* CuIn<sub>3</sub>P<sub>2</sub>Se<sub>2</sub> [P-4m2]: HLE17 hole mass (harmonic mean over directions) 0.232 m_e
* MgLa<sub>3</sub>O [Pm-3m]: vdW-DF3-opt2 shear modulus (Hill average) 33.64 GPa, Young's modulus (Hill average) 84.97 GPa, elastic constant C11 106.5 GPa, elastic constant C12 36.34 GPa, elastic constant C44 32.71 GPa, Poisson's ratio (Hill average) 0.263
* Sr<sub>3</sub>CaS<sub>4</sub> [Cmmm]: PBEsol on HSE06 bands + spin-orbit coupling electron mobility at 300 K (mean over directions) 52.58 cm²/(V s)
* B2 VRu: BLYP volume 14.1 Å³/atom; vs experimental value: volume 13.37 Å³/atom (diffraction)
* Li<sub>2</sub>TiF<sub>6</sub> [Fm-3m]: r2SCAN meta-GGA median energy of the optical transitions 9.387 eV
* Mg<sub>2</sub>BeP<sub>2</sub> [P3m1]: r2SCAN meta-GGA (remark: doubtful: two programs disagree under PBEsol) mean distance from the Be site to its 7 nearest neighbours 2.667 Å
* Sc<sub>4</sub>AsSe<sub>3</sub> [Cmmm], (001) biaxial strain, ε = +1%: r2SCAN+rVV10 volume 20.5 Å³/atom
* Ga<sub>3</sub>AlAsSb<sub>3</sub> [Cm]: DFT-LDA energy of formation -0.20 eV/atom
* Ta2CuAs4 [P-4m2], on the lattice of Zr2CuAs4: r2SCAN meta-GGA density of states within about 0.2 eV of the Fermi level 0.377 states/eV per atom
* KO<sub>2</sub>F<sub>2</sub> [C2/m]: HSE06 hybrid DFT energy of formation -0.81 eV/atom
* Al<sub>5</sub>P<sub>4</sub>As [Imm2]: PET-OMat-S+D3(BJ) (machine-learned potential) volume 20.7 Å³/atom
* Hf<sub>4</sub>Si<sub>3</sub>Ge [Pm]: r2SCAN meta-GGA mean distance from Si to its 9 nearest neighbours 2.694 Å, mean distance from Ge to its 9 nearest neighbours 2.726 Å
* LaTiBiO<sub>6</sub> [P312]: SevenNet-l3i5 (machine-learned potential) shear modulus (Hill average) 42.59 GPa, Young's modulus (Hill average) 113.9 GPa, elastic constant C11 210.1 GPa, elastic constant C12 118.9 GPa, elastic constant C13 81.41 GPa, elastic constant C33 126.9 GPa
* SrH<sub>2</sub>PbO<sub>2</sub>Br<sub>2</sub> [Cm]: PBEsol+D3(BJ) hole mass (harmonic mean over directions) 1.780 m_e
* TiTa<sub>5</sub>Pt<sub>2</sub> [P-4m2]: SG4 density of states within about 0.2 eV of the Fermi level 0.746 states/eV per atom
* Nb<sub>4</sub>VCrC<sub>2</sub>N<sub>4</sub> [Cm], (100) biaxial strain, ε = -1.5%: r2SCAN meta-GGA volume 10.0 Å³/atom